Q: What does PET-OMat-S (machine-learned potential) give for Rb$_{3}$CrF$_{6}$ (Fm-3m)?
A: The average volume per atom is 19.5 Å3/atom.

Q: What does ADP (force field) give for Zr$_{2}$Nb (P4/nmm)?
A: The average volume per atom is 21.3 Å3/atom.

Task: estimate the MACE-MPA-0 (machine-learned potential) result for NiPd2Si4 (C2/m).
Answer: average volume per atom 14.8 Å3/atom

Task: estimate the PET-OMat-S (machine-learned potential) result for Ca$_{8}$Cu$_{3}$Ni (Pm).
Answer: average volume per atom 29.7 Å3/atom

Task: estimate the PET-OMAD-S (machine-learned potential) result for Ba$_{3}$SrPd$_{2}$Au (R3m).
Answer: average volume per atom 31.8 Å3/atom

Q: What does DFT-r2SCAN give for LiLaNiSn (F-43m)?
A: The average volume per atom is 19.4 Å3/atom.

Task: estimate the DFT-PBEsol result for Nb$_{2}$TiMoC$_{4}$ (I-4m2).
Answer: average volume per atom 10.5 Å3/atom

Q: What does r²SCAN+D3(BJ) give for CaInF$_{6}$ (Fm-3m)?
A: The average volume per atom is 19.9 Å3/atom.

Q: What does PBE0-1/3 give for Ga$_{6}$PSb$_{3}$As$_{2}$ (C2)?
A: The average volume per atom is 25.0 Å3/atom.

Task: estimate the PET-OMat-S+D3(BJ) (machine-learned potential) result for Bi2Se2Te (Immm) (remark: doubtful: it relaxed to a cell whose proportions differ from the given one's by over 8%).
Answer: average volume per atom 32.7 Å3/atom
In the lab, Bi2Se2Te (R-3m) shows a volume of 29.43 Å³/atom (diffraction).

Q: What does DFT-r2SCAN give for Nb8Ni (I4/mmm)?
A: The average volume per atom is 17.2 Å3/atom.

Q: What does PBEsol+D3 give for Cs$_{4}$BaSrCd$_{2}$As$_{4}$ (I-42m)?
A: The average volume per atom is 34.6 Å3/atom.